DFT results

tetrataenite (NiFe), vanadium incorporated on the Ni sublattice, with 6.25% vanadium by r²SCAN (remark: doubtful) => length of lattice vector a 2.523 Å, lattice parameter c 3.536 Å, ⟨d_NN⟩ (dopant site, 12-fold coordination) 2.553 Å, lattice volume change on a per-atom basis 0.929 %
K3Rb2AuO2Te in P-4m2 by PBEsol => heat of formation -1.05 eV per atom
(010) CuSbSe surface in Pnma, no. 62, 6.1 Å thin film by PBEsol => surface energy γ 0.34 J/m2
Ta2Te3, I_Te defect (site 1 of 3) in a sheet, sublattice concentration 1/18 by TM => electronic density of states near the Fermi level (within about 0.4 eV) 0.342 states/eV per atom
(010) ordered InP0.4Sb0.6 surface in Immm, no. 71, 8.7 Å thin film by PBEsol => vacuum work function 4.55 eV
lead hafnate in P-1, no. 2 by HSE06 => calculated width of the largest electronic gap close to E_F 3.328 eV, calculated energy separation between the highest filled and lowest empty states 3.328 eV [experiment: PbHfO3 (perovskite, Pbam): band gap 3.4 eV (optical measurement)]
Mn2Ni4Zn3 in C2/m, no. 12 by MACE-MPA-0 (machine-learned potential) => bulk modulus B_0 143 GPa
MnAuO3 in P-1, no. 2, H_O defect (next to 1 Au and 2 Mn), sublattice concentration 1/18 by PBEsol+DMFT (remark: not the ground state) => maximum long-time d-shell magnetic moment in the paramagnetic phase 4.763 Bohr magnetons, max. instantaneous d moment 4.788 Bohr magnetons
La2PtSi2 in C2/m, no. 12, H_i^0 defect, 30-site supercell, all Δμ = 0 relative to the elemental phases by r²SCAN+SOC (remark: doubtful: it includes the strain energy of another functional's geometry) => formation energy E_f -0.69 eV
Cu2SiTe4 in I-42m, no. 121 by PET-MAD-S 1.6 (machine-learned potential) => elastic tensor component C44 12.78 GPa, isotropic Poisson ratio (VRH) 0.371
PdNi2InSb in P3m1, no. 156 by HSE12s => calculated bandgap 0.00 eV
ZrSe2 in C2/m, Bi substituting for Se, 1 in 24 by HSE06+D3(BJ) => calculated width of the largest electronic gap close to E_F 0.218 eV, calculated energy separation between the highest filled and lowest empty states 0.000 eV [experiment: undoped ZrSe2 (P-3m1): band gap 1.18 eV]
monoclinic Pt3Si, As_Si defect, sublattice concentration 1/8 by r²SCAN => energy of substitution 1.81 eV
(11-20) RbZnP surface in P6_3/mmc, no. 194, 6.1 Å thin film by LDA => ionization potential 3.78 eV
Ba2VO4 in I4/mmm, no. 139 by vdW-DF-cx => magnetic moment 0.11 μB/atom
(110) ordered CoGa0.5Al0.5 surface in Fm-3m, no. 225, 8.0 Å thin film by PBEsol => calculated bandgap 0.00 eV